ordered Al$_{0.75}$Ga$_{0.25}$BNAs [#187] by PBE+D3(BJ) => atomic volume 15.1 Å³ per atom
w-boron nitride by PBE => atomic volume 6.0 Å³ per atom; vs experimental value: BN (F-43m): volume 5.91 Å³/atom (diffraction)
TaNb2N3 [P-62m] by PBE => atomic volume 10.7 Å³ per atom
ordered InP$_{0.25}$As$_{0.75}$ [#8] by r2SCAN => atomic volume 27.8 Å³ per atom
ordered Mg$_{0.25}$Zn$_{0.5}$Hg$_{0.25}$Te [#121] by PBE => atomic volume 32.8 Å³ per atom
BiSbAs2O8 [Pm] by r2SCAN+D4 => atomic volume 14.6 Å³ per atom
iridarsenite (IrAs2) [P21/c] by MACE-MPA-0+D3(BJ) (machine-learned potential) => atomic volume 17.5 Å³ per atom; vs experimental value: volume 17.34 Å³/atom (diffraction)
Zr$_{4}$Co$_{4}$Bi$_{3}$Sb [#215] by PET-OMat-S (machine-learned potential) => atomic volume 19.8 Å³ per atom
Ga4P3N [P-43m] by optB88-vdW => atomic volume 18.7 Å³ per atom
BiSb$_{3}$Se$_{3}$Te$_{3}$ [#8] by PBE => atomic volume 32.6 Å³ per atom
MgZn3O4 [Amm2] by CHGNet 0.3.0 (machine-learned potential) => atomic volume 12.9 Å³ per atom
In$_{2}$TeS$_{2}$ [#44] by PET-OMAD-S (machine-learned potential) => atomic volume 28.6 Å³ per atom
ordered Zn$_{0.75}$Cd$_{0.25}$Te$_{0.25}$Se$_{0.75}$ [#160] by PBEsol => atomic volume 25.0 Å³ per atom
In3AlP3Sb [Amm2] by LDA => atomic volume 25.9 Å³ per atom
ordered BiSbSe$_{1.5}$Te$_{1.5}$ [#8] by PET-OMat-S+D3(BJ) (machine-learned potential) => atomic volume 30.0 Å³ per atom
Al3In5O12 [P1] by SevenNet-0 (machine-learned potential) => atomic volume 10.9 Å³ per atom